Calculated properties

At the PET-OMat-S (machine-learned potential) level, monoclinic NiPdPt₂Si₄ (No. 6) shows a Voigt–Reuss–Hill shear modulus of 60.51 GPa and an isotropic Young's modulus in the Voigt–Reuss–Hill (VRH) scheme of 161.4 GPa.

According to PET-MAD-S 1.6 (machine-learned potential), orthorhombic Li₄OS₃Zr (No. 36) (uniaxial [100] strain of -0.8%) has a volume of 17.5 Å³/atom.

According to DFT-LDA, NaCaAsO4 (Pnma) (+3% biaxial strain in the (001) plane) has a computed smallest valence-to-conduction band gap at the same k-point of 3.380 eV.

According to GGA-PBE, Cd4NiSe5 (R3m) (at 2 GPa) has a computed Eg of 0.00 eV.

At the MS2 level, trigonal CGe₆Sn (No. 156) shows a DOS near EF (about ±0.2 eV) of 0.049 states/eV per atom.

According to GGA-PBE, monoclinic InLuO₇Si₂ (No. 5) has a computed smallest valence-to-conduction band gap at the same k-point of 3.628 eV.

At the DFT-LDA level, rhombohedral Hf₄S₇Se (No. 160) (remark: doubtful: it includes the strain energy of another functional's geometry) shows a heat of formation of -1.61 eV/atom.

According to BLYP, hcp Sn (No. 194) (at 1.5 GPa) has a DOS near EF (about ±0.2 eV) of 0.612 states/eV per atom.

At the vdW-DF level, monoclinic Co₃Ni₄PtSi₄ (No. 6) shows a computed Eg of 0.00 eV.

At the GFN1-xTB (tight binding) level, orthorhombic MoNbReS₈W (No. 25) ((010) in-plane biaxial strain of +2%, no out-of-plane cell relaxation) (remark: doubtful: it relaxed to a cell whose proportions differ from the given one's by over 8%) shows a DOS near EF (about ±0.4 eV) of 0.480 states/eV per atom and an avg. in-plane stress (+ = tension) of 2.494 GPa.

At the MS2 level, PbCaZr2O6 (I-42m) (remark: doubtful) shows an average electron effective mass of 0.44 m₀.

According to GGA-PBE, monoclinic PbSSnTe (No. 12) (uniaxial [010] strain of -1%) has a strain energy of 0.496 meV/atom and a uniaxial stress (tension positive) of -0.523 GPa.

According to GGA-PBEsol, hexagonal Ge₂Pd₆Si (No. 174) (remark: without LO-TO splitting) has an ω_max(Γ) of 328 cm⁻¹.

At the PET-OMat-S (machine-learned potential) level, TiSn3S8 (R-3m) (on the lattice of ZrSn3S8) shows a softest optical mode frequency at q = 0 (negative if unstable) of 20.46 cm⁻¹.

According to DFT-LDA, an isolated sheet of MoSeTe has an average electron effective mass of 0.58 m₀.

When unstrained NW (P-6m2) is measured, the volume is 10.23 Å³/atom (diffraction). At the GGA-PBEsol level, hexagonal NW (No. 186) (uniaxial [0001] strain of -1%) shows a volume of 10.0 Å³/atom.

At the PET-OMat-S (machine-learned potential) level, tetragonal Al₂AsSb (No. 115) shows a volume of 26.7 Å³/atom.

According to GGA-PBEsol, monoclinic Ir₂NiPtSi₄ (No. 6) has an Ir-site bond length averaged over the 10 nearest neighbours of 2.601 Å.

According to r2SCAN meta-GGA, rhombohedral F₂Mn₃O₁₂Ta₄ (No. 166) has a net spin moment of 0.71 Bohr magnetons per atom.

At the GGA-PBE level, cubic GePb (No. 216) (remark: without LO-TO splitting) shows an ω_max(Γ) of 167 cm⁻¹.

At the GGA-PBEsol level, trigonal As₂BaPt₂Sr (No. 164) (uniaxial [112̄0] strain of -1%) shows an a-axis lattice constant of 4.277 Å, a length of lattice vector c of 9.265 Å, a mass per unit volume of 8.723 g/cm3, a mean nearest-neighbor separation of 2.756 Å, a shortest bond length from Pt to its first coordination sphere of 2.457 Å and a longest Pt bond length in the first coordination shell of 2.466 Å.

At the PET-OMat-S (machine-learned potential) level, cubic MoO₆Sr₂W (No. 225) shows a volume of 13.8 Å³/atom.

According to GGA-PBE, tetragonal CoFe₅Rh₄ (No. 83) has a net spin moment of 2.14 Bohr magnetons per atom.

According to WC, tetragonal AlCo₂Cu (No. 123) has a net spin moment of 0.32 Bohr magnetons per atom.